Computed values

TiO2 (space group P4_2/mnm, no. 136) (keeping the SnO2 lattice) was studied in LDA+U, where its calculated smallest direct gap equals 1.805 eV. In experiments on unstrained TiO2 (rutile, P42/mnm), the smallest direct gap is 3.2 eV.
Within HSE06@PBE, Cs2RbI3 (space group I4/mmm, no. 139) (+3% [001] uniaxial strain) is found to have a calculated smallest direct gap of 4.796 eV.
CuInC2O6 (space group R-3, no. 148) (pressurized to 4.5 GPa) was studied in HSE06, where its calculated smallest direct gap equals 2.140 eV.
Na3Cu5O4 (space group Cm, no. 8) (under biaxial strain of -1.6% in the (001) plane) was studied in PBE, where its calculated smallest direct gap equals 0.745 eV.
Within HSE06@PBE, Na2TaNbO6 (space group R-3, no. 148) (uniaxially strained by -3% along [0001], zero transverse strain) is found to have a calculated smallest direct gap of 4.207 eV.
Within HSE06, Cd4GeSiO8 (space group I-4, no. 82) (keeping the Zn4GeSiO8 lattice) is found to have a calculated smallest direct gap of 2.935 eV.
Cu4AlGa3O8 (space group P-3m1, no. 164) was studied in PBE, where its calculated smallest direct gap equals 1.687 eV.
Within RPBE, ZrSi3O8 (space group P3) (on the lattice of TiSi3O8) is found to have a calculated smallest direct gap of 5.366 eV.
Within LDA, Ge3SeTe2 (space group P-3m1, no. 164) is found to have a calculated smallest direct gap of 0.158 eV.
CsCl-type RbCl (under biaxial strain of +2.4% in the (110) plane, other dimensions fixed) was studied in PBE, where its calculated smallest direct gap equals 5.003 eV. Experimentally, unstrained RbCl (NaCl type, Fm-3m) has a band gap of 8.2 eV.
orthorhombic Sb2O3 (space group Pccn, no. 56) (under biaxial strain of +4.5% in the (001) plane) was studied in HSE06@PBE, where its calculated smallest direct gap equals 3.232 eV. When unstrained Sb2O3 (orthorhombic, Pccn) is measured, the optical gap is 3.3 eV.
Within PBEsol, zinc blende InP (space group F-43m, no. 216) (-1% [110] uniaxial strain) is found to have a calculated smallest direct gap of 0.536 eV. When unstrained InP (F-43m) is measured, the band gap is 1.35 eV (300 K).
Within rVV10, FeBr3 (space group R-3, no. 148) (under biaxial strain of +2.4% in the (0001) plane, other dimensions fixed) is found to have a calculated smallest direct gap of 0.402 eV.
Within HSE06@PBE, ordered Cd0.5Zn0.5S (space group Ima2, no. 46) (under biaxial strain of -4.5% in the (100) plane, other dimensions fixed) is found to have a calculated smallest direct gap of 2.629 eV.
ordered Ge2.5Si0.5N4 (space group I-4, no. 82) was studied in PBE+D3, where its calculated smallest direct gap equals 2.065 eV.
Within GW (G₀W₀@PBE), rock-salt PbSe (space group Fm-3m) is found to have a calculated smallest direct gap of 0.442 eV. Measurements on it find a smallest direct gap of 0.29 eV (rocksalt, 300 K, direct).
ScPb2SbO6 (space group P4/mmm, no. 123) (under biaxial strain of +3.6% in the (100) plane) was studied in r2SCAN+rVV10, where its calculated smallest direct gap equals 2.474 eV.
CaAgAs (space group P6_3/mmc, no. 194) was studied in LAK, where its calculated smallest direct gap equals 0.257 eV.
Within HSE06@PBE, WO3 (space group Cmcm, no. 63) (uniaxially strained by -3% along [100], zero transverse strain) is found to have a calculated smallest direct gap of 3.020 eV. As measured, unstrained WO3 (P21/c) has a smallest direct gap of 3.5 eV (direct optical gap, photoelectrochemical).
GaAlAsSb (space group P3m1) (at 0.5 GPa) was studied in PBEsol, where its calculated smallest direct gap equals 0.273 eV.
Within RPBE, rock-salt NaCl (space group Fm-3m) is found to have a calculated smallest direct gap of 5.067 eV. When NaCl (Fm-3m) is measured, the band gap is 8.8 eV (single crystal, approximate, from Wannier-Mott exciton series limit).
ordered Ge0.25Si0.75 (space group P3m1, no. 156) (under biaxial strain of -1% in the (10-10) plane) was studied in r2SCAN, where its calculated smallest direct gap equals 0.950 eV.
K4SbTaO6 (space group P3, no. 143) (-4.5% [0001] uniaxial strain) was studied in HSE06@PBE, where its calculated smallest direct gap equals 4.495 eV.
α-B (space group R-3m) was studied in HSE06, where its calculated smallest direct gap equals 2.502 eV. In the lab, B (amorphous) shows a smallest direct gap of 2.08 eV (298 K, onset of direct absorption, tentative assignment, 0.37 um film, optical absorption).
Within GW (G₀W₀@PBE), hexagonal BN (under biaxial strain of -1.5% in the (0001) plane) is found to have a calculated smallest direct gap of 5.271 eV. In experiments on BN (hexagonal (layered), P63/mmc), the smallest direct gap is 6.42 eV (film, 300 K, photocurrent excitation spectroscopy).
Within HSE06, Li3CaMnN3 (space group R-3) is found to have a calculated smallest direct gap of 2.771 eV and a largest local magnetic moment (spin contribution) of 2.330 μB. Experimentally, it has a band gap of 1.19 eV (powder, diffuse reflectance).
AlBNP (space group P-6m2, no. 187) was studied in B3LYP, where its calculated smallest direct gap equals 1.299 eV.
AlGaB4N6 (space group Pm, no. 6) (under biaxial strain of -1% in the (001) plane) was studied in PBEsol, where its calculated smallest direct gap equals 2.562 eV.
HfSi3O8 (space group C2, no. 5) (+1.6% [001] uniaxial strain) was studied in HSE06@PBE, where its calculated smallest direct gap equals 6.766 eV.
ordered CdSe0.5Te0.5 (space group R3m, no. 160) was studied in HSEsol, where its calculated smallest direct gap equals 0.862 eV.
Sc2ZnSnO6 (space group P-6m2, no. 187) (pressurized to 4 GPa) was studied in PBEsol, where its calculated smallest direct gap equals 0.586 eV.
Within HSE06@PBE, ordered AlSe0.75S0.25 (space group Cm, no. 8) (keeping the Ga4Se3S lattice) is found to have a calculated smallest direct gap of 2.070 eV.